Computed values

formula & space group & case & method & remark & volume per atom [Å³ per atom] & observed \\
\hline
MgCd2Sn & P4/mmm & - & DFT (PBEsol) & - & 22.1 & - \\
In4AlGaAs4Sb2 & P1 & - & DFT (PBEsol) & - & 28.2 & - \\
Ag$_{3}$PtSc$_{4}$ & P4/mmm, no. 123 & - & DFT (LDA) & - & 18.0 & - \\
SiGe & P-3m1 & +1.5% biaxial strain in the (0001) plane & TPSS & - & 21.7 & - \\
SrIrCuZn & R3m & - & DFT (r2SCAN) & - & 21.2 & - \\
PdPtFe$_{2}$ & P4/mmm, no. 123 & - & DFT (LDA) & - & 12.9 & - \\
KNbO3 & Amm2 & +0.8% biaxial strain in the (010) plane & MS-B86bl & - & 13.8 & unstrained KNbO3 (Amm2): volume 12.94 Å³/atom (diffraction) \\
BaSi2 & P4332 & +1% biaxial strain in the (111) plane & DFT (PBEsol) & - & 25.0 & unstrained BaSi2 (P-3m1): volume 25.20 Å³/atom (diffraction) \\
Ge2Sn2S3Se & R3m & - & hybrid DFT (HSE06) & doubtful: it relaxed to a cell whose proportions differ from the given one's by over 8% & 24.0 & - \\
GaZnHfMg & Pmmm, no. 47 & +2.25% biaxial strain in the (010) plane & DFT (r2SCAN) & - & 17.8 & - \\
Zn$_{2}$AuHf & F$\bar{4}$3m, no. 216 & - & optB86b-vdW & - & 16.7 & - \\
YHI$_{2}$ & P6$_{3}$/mmc, no. 194 & - & r2SCAN+D3(BJ) & - & 26.6 & - \\
Al$_{2}$AuZr$_{2}$ & P4/mbm, no. 127 & - & DFT (PBEsol) & - & 18.4 & - \\
Zn$_{2}$Pb$_{2}$Se$_{3}$Te & C2, no. 5 & - & DFT (PBEsol) & - & 30.4 & - \\
B$_{2}$CS & I$\bar{4}$2d, no. 122 & - & DFT (PBEsol) & - & 8.7 & - \\
In2AlGaTe4 & P1 & - & hybrid DFT (HSE06) & - & 32.5 & - \\
GaBP$_{2}$ & R3m, no. 160 & - & PET-MAD-S 1.6+D3(BJ) (machine-learned potential) & - & 15.5 & - \\
Zn$_{4}$CaTe$_{5}$ & I$\bar{4}$m2, no. 119 & - & PET-OMAD-S (machine-learned potential) & - & 30.5 & - \\
Ge$_{5}$Si & I$\bar{4}$m2, no. 119 & +0.8% biaxial strain in the (001) plane & SOGGA & - & 22.2 & - \\
Al$_{2}$InSc$_{2}$N$_{5}$ & C2/m, no. 12 & +1% biaxial strain in the (001) plane & PET-OMat-S (machine-learned potential) & - & 10.8 & - \\
GaAl$_{2}$Cu$_{6}$Mg$_{3}$ & C2/m, no. 12 & - & optPBE-vdW & - & 14.5 & - \\
hexagonal perovskite VCsCl$_{3}$ & - & - & MACE-MPA-0 (machine-learned potential) & not the ground state & 28.1 & volume 27.28 Å³/atom (diffraction) \\
BClBrI & P2$_{1}$/m, no. 11 & at 2 GPa & PET-OMat-S+D3(BJ) (machine-learned potential) & - & 27.2 & - \\
RbBrF$_{6}$ & R$\bar{3}$m, no. 166 & - & DFT (LDA) & - & 14.0 & - \\